Calculated properties

CuAl₂O₄ spinel / optB86b-vdW / largest spin moment on one atom 0.635 μB
NiWO4 (space group P2/c), (001) surface, 9.8 Å film / HSEsol (remark: not the ground state) / largest spin moment on one atom 1.676 μB
Li₆VBr₂Cl₆ (space group Fm3̄m, #225) / PBEsol / largest spin moment on one atom 2.486 μB
TiSiC2 (space group R3m), In substituting for Si, 1 in 7 / r²SCAN / largest spin moment on one atom 0.091 μB
Cr₄O₄BrCl₃, two-dimensional (2D) nanosheet / HSEsol / largest spin moment on one atom 2.458 μB
CoC₂N₂S₂ (space group C2/m, #12) / r2SCAN+rVV10 / largest spin moment on one atom 2.277 μB [expt.: ordered moment = 3.02 μB (for Co, 1.5 K, neutron powder diffraction)]
wurtzite AlN, carbon substituting for nitrogen, under -0.5% of biaxial strain in the (0001) plane, 5.56% C / vdW-DF-cx / largest spin moment on one atom 0.505 μB
Hf₄Zr₆AlVN₁₂ (space group C2, #5) / HSE06 / largest spin moment on one atom 1.932 μB
Ni₂MnFe (space group P4/mmm, #123), (110) surface, 3.7 Å film / PBE / largest spin moment on one atom 3.792 μB
CsRbCl₂ (space group P4/mmm, #123), selenium substituting for chlorine, 1 in 16 / PBEsol (remark: doubtful) / largest spin moment on one atom 0.487 μB
CuCrS₂ (space group R3m, #160), (112̄0) surface, 6.9 Å film / LDA / largest spin moment on one atom 3.333 μB
Sr₂ZrMnO₆ (space group P4/mmm, #123) / HSE06 (remark: not the ground state) / largest spin moment on one atom 2.630 μB
Ta₂O₅ (space group Cmmm, #65), nitrogen substituting for oxygen (site 3 of 3), 10% N / PBE (remark: doubtful) / largest spin moment on one atom 0.463 μB
CdCrSe2 (space group R3m), (11-20) surface, 4.2 Å film / PBEsol / largest spin moment on one atom 3.562 μB
Ca3BN3 (space group P4/mmm), neutral N vacancy (5-fold site), 28-atom cell / PBE / largest spin moment on one atom 0.078 μB
Hf₂ZrS₂Se₄ (space group Cm, #8), arsenic substituting for sulfur, 1 in 6 / r2SCANh / largest spin moment on one atom 0.203 μB
Sr₃ZrTiRuO₉ (space group P3m1, #156) / HSEsol / largest spin moment on one atom 1.143 μB
CdMnZnTe3 (space group Imm2), (010) surface, 4.4 Å film / PW91+U / largest spin moment on one atom 4.547 μB
CrBr₃ (space group R3̄, #148), two-dimensional (2D) nanosheet, 2 layers / rev-vdW-DF2 / largest spin moment on one atom 2.905 μB
Al₄P₃As (space group Pm, #6), neutral arsenic vacancy (site 1 of 2), 32-atom cell / PBEsol / largest spin moment on one atom 0.064 μB
Al6N5P (space group Cm), neutral Al vacancy (site 2 of 6), 36-atom cell / r²SCAN (remark: doubtful) / largest spin moment on one atom 0.487 μB
MgFeF₄ (space group Cmmm, #65), (010) surface, 3.4 Å film / PBEsol / largest spin moment on one atom 3.563 μB
VOCl (space group Pmmn, #59), two-dimensional (2D) nanosheet, 1 layer / r2SCAN+rVV10 / largest spin moment on one atom 1.871 μB
NiSb₂O₄ (space group P4₂/mbc, #135) / PBE+U (remark: not the ground state) / largest spin moment on one atom 1.765 μB
CdMnCl₄ (space group P2/m, #10) / r2SCAN+rVV10 / largest spin moment on one atom 4.534 μB
Sr₂MnO₄, film with its surfaces parallel to the (001) planes, about 12 Å thick / r²SCAN (remark: not the ground state) / largest spin moment on one atom 2.760 μB
MnBi₂Te₄ (space group R3̄m, #166), two-dimensional (2D) nanosheet, 2 layers / LDA / largest spin moment on one atom 4.566 μB
CsLaZnTe3 (space group Cmcm), neutral La vacancy, 36-atom cell / HSE03 / largest spin moment on one atom 0.361 μB
double perovskite Ba₂CoWO₆ / PBEsol / largest spin moment on one atom 2.588 μB [expt.: ordered moment = 2 μB (cubic double perovskite, rock-salt ordered, powder, for Co, 2 K, neutron diffraction)]
CeLaSb₂Te₂ (space group P4mm, #99), neutral tellurium vacancy (next to 4 Ce and 1 La), 24-atom cell / PBEsol / largest spin moment on one atom 0.731 μB
VCrCl₆, two-dimensional (2D) nanosheet / HSE06 / largest spin moment on one atom 2.763 μB
IrCo₃Si₄ (space group R3, #146), neutral silicon-on-iridium antisite, 32-atom cell / r²SCAN / largest spin moment on one atom 0.129 μB